Ba3Al2Sb4 (Pnma, No. 62) | HSE06 hybrid DFT | volume: 35.1 Å³ per atom
Pt2Si (Fm-3m, No. 225) | r2SCAN meta-GGA | volume: 15.4 Å³ per atom [experiment: Pt2Si (I4/mmm): volume 15.49 Å³/atom (diffraction)]
VAl (Fd-3m, No. 227) | r2SCAN meta-GGA | volume: 14.4 Å³ per atom
MgCdZnAs2 (I4_1/acd, No. 142) | r2SCAN meta-GGA | volume: 23.1 Å³ per atom
LuCuZnAs2 (P2/m, No. 10) | r2SCAN meta-GGA | volume: 18.8 Å³ per atom
Mg3Ga9O16 (P-4m2) | r2SCAN meta-GGA | volume: 10.5 Å³ per atom
Pb2MnO4 (P4_2/mbc, No. 135) | r2SCAN+U | volume: 15.5 Å³ per atom [experiment: Pb2MnO4 (P-421c): volume 14.98 Å³/atom (diffraction)]
YIr(BO3)2 (R-3, No. 148) | HSE06 hybrid DFT | volume: 10.5 Å³ per atom
GaAlO3 (R32, No. 155) | r2SCAN meta-GGA | volume: 9.1 Å³ per atom
α-quartz SiO2 (P3221) | r2SCAN meta-GGA | volume: 12.7 Å³ per atom [experiment: volume 12.57 Å³/atom (diffraction)]
Pb2SiAs (P-3m1, No. 164) | optB86b-vdW | volume: 27.2 Å³ per atom
ScHf4Tc3O (P4/mmm, No. 123) | r2SCAN meta-GGA | volume: 16.7 Å³ per atom
Mg3GaN3 (R3m) | r2SCAN meta-GGA | volume: 12.1 Å³ per atom
Sr7Pb2Be6Ti8O31 (C2, No. 5) | r2SCAN meta-GGA | volume: 11.2 Å³ per atom
LiBe2AlS4 (I-4) | r2SCAN meta-GGA | volume: 16.7 Å³ per atom
BaRh2Ge2 (I4/mmm, No. 139) | r2SCAN meta-GGA | volume: 21.4 Å³ per atom
ordered W0.5Mo0.5O3 (P-1, No. 2) | r2SCAN+U | volume: 13.5 Å³ per atom
Ti4Nb2GaAlH2 (Amm2) | DFT (PBEsol) | volume: 13.3 Å³ per atom
MgH2 (P-3m1, No. 164) | r2SCAN+rVV10 | volume: 11.4 Å³ per atom [experiment: MgH2 (P42/mnm): volume 10.27 Å³/atom (diffraction)]
SrMnBiH (P4/nmm) | HSE06 hybrid DFT | volume: 23.1 Å³ per atom
CaNi2As2 (I4/mmm, No. 139) | DFT (PBEsol) | volume: 16.0 Å³ per atom
Nb3Be2Ga2Si2 (Immm, No. 71) | r2SCAN meta-GGA | volume: 14.2 Å³ per atom
ordered Ga0.75Al1.25O3 (Cm, No. 8) | HSE06 hybrid DFT | volume: 9.8 Å³ per atom
CuN3 (I4_1/amd, No. 141) | r2SCAN+rVV10 | volume: 11.4 Å³ per atom
Fe5O8 (R-3m, No. 166) | r2SCAN meta-GGA | volume: 10.7 Å³ per atom
BaLaAgO2 (Cmcm, No. 63) | r2SCAN meta-GGA | volume: 25.6 Å³ per atom
BaBi2O4 (C2/c, No. 15) | r2SCAN+rVV10 | volume: 20.8 Å³ per atom
FeTeSe (Pmn2_1, No. 31) | r2SCAN+rVV10 | volume: 18.6 Å³ per atom
CsZnSb (I4/mmm, No. 139) | r2SCAN+rVV10 | volume: 51.8 Å³ per atom
CsGaGe28P4 (F-43m, No. 216) | HSE06 hybrid DFT | volume: 25.4 Å³ per atom
CaIrH3 (Cmcm) | r2SCAN meta-GGA | volume: 10.3 Å³ per atom
CaAl9Bi2Sb7Te (R3m, No. 160) | r2SCAN meta-GGA | volume: 30.4 Å³ per atom